{"formula": "Li3CuS2", "sg": "Pn-3m", "xc": "r²SCAN+rVV10", "energy of formation [eV/atom]": -1.2}
{"formula": "rhombohedral HgReCl₆ (mercury rhenium chloride)", "sg": "#148", "xc": "r²SCAN+rVV10", "volume [Å³/atom]": 23}
{"formula": "cubic KNiCrF₆ (potassium nickel chromium fluoride)", "sg": "#216", "xc": "r²SCAN", "energy of formation [eV/atom]": -2.8}
{"formula": "tetragonal AcRu₂As₂ (actinium ruthenium arsenide)", "sg": "#139", "xc": "r²SCAN+rVV10", "bulk modulus [GPa]": 118}
{"formula": "cubic CoMnFe₄O₈ (cobalt manganese iron oxide)", "sg": "#216", "case": "start: HSE06", "xc": "G₀W₀@HSE06", "band gap by G0W0 from HSE06 [eV]": 2.49, "least direct gap within one spin by G0W0 from HSE06 [eV]": 2.61, "splitting of the conduction edge between the spins by G0W0 from HSE06 [eV]": 2.08, "splitting of the valence edge between the spins by G0W0 from HSE06 [eV]": 0.12}
{"formula": "cubic intermetallic Mn₈Zn₅Al₃", "sg": "#221", "xc": "r²SCAN", "net moment [μB/atom]": 1.8}
{"formula": "rhombohedral intermetallic Co₆Zn", "sg": "#148", "xc": "r²SCAN", "volume [Å³/atom]": 11}
{"formula": "orthorhombic Th₃Co₂Ge₇ (thorium cobalt germanide)", "sg": "#65", "xc": "r²SCAN", "net moment [μB/atom]": 0.0}
{"formula": "trigonal La₃CoO (lanthanum cobalt oxide)", "sg": "#164", "xc": "r²SCAN", "density [g/cm³]": 6.23, "cohesive energy [eV/atom]": 5.02, "states at Fermi level [per eV per atom]": 0.536}
{"formula": "cubic Y₄Rh₇Ge₆ (yttrium rhodium germanide)", "sg": "#229", "xc": "r²SCAN, from the Fermi surface", "mean plasma frequency [eV]": 2.83}
{"formula": "monoclinic CuMg₃Ni₂O₆ (copper magnesium nickel oxide)", "sg": "#12", "xc": "r²SCAN+U", "net moment [μB/atom]": 0.0}
{"formula": "dolerophanite (Cu₂O₅S)", "xc": "GGA-PBE", "density [g/cm³]": 3.93, "energy above competing phases [meV/atom]": 13, "cohesive energy [eV/atom]": 4.11, "expt.": "density = 4.16 g/cm³ (dolerophanite, single crystal, calculated from X-ray cell)"}
{"formula": "hexagonal Tl₂YCuTe₃ (thallium yttrium copper telluride)", "sg": "#194", "xc": "r²SCAN+rVV10", "energy of formation [eV/atom]": -0.8}
{"formula": "tetragonal FeKOF₂", "sg": "#123", "xc": "GGA-PBE", "largest atomic moment [μB]": 3.44, "magnetisation [T]": 0.00, "lead of parallel spins over the best other order [meV per magnetic atom]": -277}
{"formula": "tetragonal intermetallic MgHfCu", "sg": "#129", "xc": "GGA-PBE", "bulk modulus [GPa]": 74}
{"formula": "tetragonal Mn₄PdTe₄ (manganese palladium telluride)", "sg": "#121", "xc": "r²SCAN+rVV10", "energy of formation [eV/atom]": -0.5}
{"formula": "monoclinic LaAcAg₂P₄ (lanthanum actinium silver phosphide)", "sg": "#8", "xc": "r²SCAN+rVV10", "energy of formation [eV/atom]": -0.9}
{"formula": "tetragonal Mn₂ReO₆ (manganese rhenium oxide)", "sg": "#136", "xc": "r²SCAN", "remark": "the magnetic order is undecided", "net moment [μB/atom]": 1.0}
{"formula": "hexagonal LaCuSi (lanthanum copper silicide)", "sg": "#194", "xc": "r²SCAN", "shear modulus [GPa]": 48, "Young's modulus [GPa]": 122}
{"formula": "cubic K₃Cr₄F₁₂ (potassium chromium fluoride)", "sg": "#229", "xc": "r²SCAN", "energy of formation [eV/atom]": -2.9}
{"formula": "SrZrF6", "sg": "Cmme", "case": "gap: HSE06, wavelength: 589, thickness: 500", "xc": "r²SCAN with independent particles and HSE06's gap, at 589 nm", "refractive index at 589 nm, if that lies below the direct gap": 1.54, "birefringence at 589 nm, if that lies below the direct gap": 0.021}
{"formula": "triclinic HAsO₃", "sg": "#1", "xc": "r²SCAN", "density [g/cm³]": 3.42, "energy above competing phases [meV/atom]": 22, "cohesive energy [eV/atom]": 3.90}
{"formula": "MnOsF7", "sg": "P3m1", "xc": "r²SCAN with spin-orbit coupling in second variation", "orbital moment of the most magnetic atom in r2SCAN [μB]": 0.001}
{"formula": "tetragonal AgBrCl₂", "sg": "#84", "case": "no spin", "xc": "GGA-PBE", "energy of formation [eV/atom]": -0.3}
{"formula": "cubic SiF₄", "sg": "#217", "xc": "r²SCAN+D4", "volume [Å³/atom]": 15, "expt.": "volume = 15.83 Å³/atom (diffraction)"}
{"formula": "trigonal Mn₂Ga₂S₅ (manganese gallium sulfide)", "sg": "#164", "xc": "HSE", "calculated least direct gap [eV]": 1.79, "expt.": "smallest direct gap = 1.92 eV (powder, diffuse reflectance)"}
{"formula": "trigonal LuAgTe₂ (lutetium silver telluride)", "sg": "#156", "xc": "r²SCAN+rVV10", "energy of formation [eV/atom]": -1.0}
{"formula": "hexagonal intermetallic Th₃Ir₂AgGa₃", "sg": "#189", "xc": "r²SCAN", "net moment [μB/atom]": 0.0}
{"formula": "orthorhombic Mn₂Fe₂B (manganese iron boride)", "sg": "#57", "xc": "r²SCAN", "density [g/cm³]": 6.94, "cohesive energy [eV/atom]": 4.45, "states at Fermi level [per eV per atom]": 0.667}
{"formula": "orthorhombic Gd₂OSe₂", "sg": "#62", "xc": "HSE", "calculated band gap [eV]": 2.5}
{"formula": "tetragonal OsCsTeO₆", "sg": "#91", "xc": "HSE06+D3", "calculated least direct gap [eV]": 1.97, "density [g/cm³]": 7.03}
{"formula": "Fe2O3", "sg": "Cmc21", "xc": "r²SCAN+U", "calculated band gap [eV]": 3.1, "expt.": "Fe2O3 (hematite, R-3c): band gap = 2.2 eV (direct)"}